Calculated properties

formula, symmetry, case, functional, remark, result, experiment
cubic Ag2O, Pn-3m, -, DFT (PBEsol), -, a-axis length 4.704 Å; theoretical density 7.394 g/cm³; average nearest-neighbor distance ⟨dNN⟩ 2.037 Å, "a = 4.74 Å (C3 (cuprite type), diffraction), density 7.1 g/cm³ (293 to 298 K)"
trigonal SSeZr, No. 156, uniaxial strain ε = +1.2% along [112̄0], GFN1-xTB (tight binding), doubtful: it relaxed to a cell whose proportions differ from the given one's by over 8%, frequency of the lowest Γ-point optical mode (negative values denote imaginary frequencies) 120.6 cm^-1, -
In6AlAs5Sb2, Cm, -1% uniaxial strain along [010], DFT (PBEsol), -, V/N 29 Å³/atom, -
InBN2, P-4m2, -, r2SCAN+D3(BJ), -, V/N 10 Å³/atom, -
trigonal CaNi₂O₈P₂, No. 147, -, PBE+U, -, largest local magnetic moment (spin contribution) 1.810 μB, -
rhombohedral Al₂InO₆Sc, No. 146, under biaxial strain of +1% in the (101̄0) plane, SevenNet-0 (machine-learned potential), -, V/N 10 Å³/atom, -
tetragonal lithium manganese arsenate, No. 82, uniaxial strain ε = +1.6% along [001], PET-OMat-S (machine-learned potential), -, V/N 14 Å³/atom, -
hexagonal bismuth tellurium chloride, No. 186, under biaxial strain of +1% in the (0001) plane, GW (G0W0@LDA), -, calculated energy band gap 1.6 eV, "unstrained BiTeCl (polar hexagonal layered, P63mc): band gap 0.7 eV (optical spectroscopy)"
tetragonal CoNiSi₂Zr, No. 119, -, DFT (PBEsol), -, V/N 13 Å³/atom, -
WMoS6, Cmmm, -, DFT (PBE), -, V/N 28 Å³/atom, -
nisbite (nickel diantimonide), -, -, DFT (PBEsol), -, density of states within about 0.2 eV of the Fermi energy 0.433 states/eV per atom, -
tetragonal AsMnZr₄, No. 124, -, DFT (PBE), -, largest local magnetic moment (spin contribution) 1.320 μB, -
tetragonal S₃SnZn₂, No. 139, -, PET-MAD-S 1.6 (machine-learned potential), -, V/N 19 Å³/atom, -
monoclinic Co₃PtSi₈, No. 12, -, RPBE, -, calculated energy band gap 0.0 eV, -
monoclinic Hf₄S₅Se₃, No. 8, "Cm configuration, 58% heteroatomic pairs", rev-vdW-DF2, -, calculated energy band gap 0.6 eV, -
monoclinic S₈Sn₂TiZr, No. 12, -, MS2, -, calculated energy band gap 0.6 eV, -
rhombohedral germanium(II) sulfide, No. 160, -, DFT-LDA, -, calculated direct band gap 0.251 eV, "GeS (Pnma): smallest direct gap 1.6 eV (single crystal, room-temperature absorption)"
monoclinic CoTe₄Ti, No. 10, -, rVV10, -, density of states within about 0.4 eV of the Fermi energy 0.682 states/eV per atom, -
trigonal As₂AuBaIn, No. 156, -, MACE-MPA-0 (machine-learned potential), without LO-TO splitting, highest optical phonon frequency at Γ 159 cm^-1, -
tetragonal FeMn₆Ni₇, No. 123, -, SevenNet-0 (machine-learned potential), doubtful: it relaxed to a cell whose proportions differ from the given one's by over 8%, frequency of the lowest Γ-point optical mode (negative values denote imaginary frequencies) 44.13 cm^-1, -
trigonal CV₂, No. 164, -, r2SCAN meta-GGA, -, density of states within about 0.2 eV of the Fermi energy 0.412 states/eV per atom; average Fermi velocity 2.324 10⁵ m/s, -
trigonal CoNiPd, No. 156, -, optB88-vdW, doubtful: it includes the strain energy of another functional's geometry, formation energy per atom 0.1 eV/atom, -
rhombohedral BrKO₃, No. 160, -, GW (G0W0@PBE), -, calculated direct band gap 6.599 eV, -
tetragonal BaCaO₆Zr₂, No. 123, -, SevenNet-l3i5+D3(BJ) (machine-learned potential), -, formation energy per atom -3.2 eV/atom, -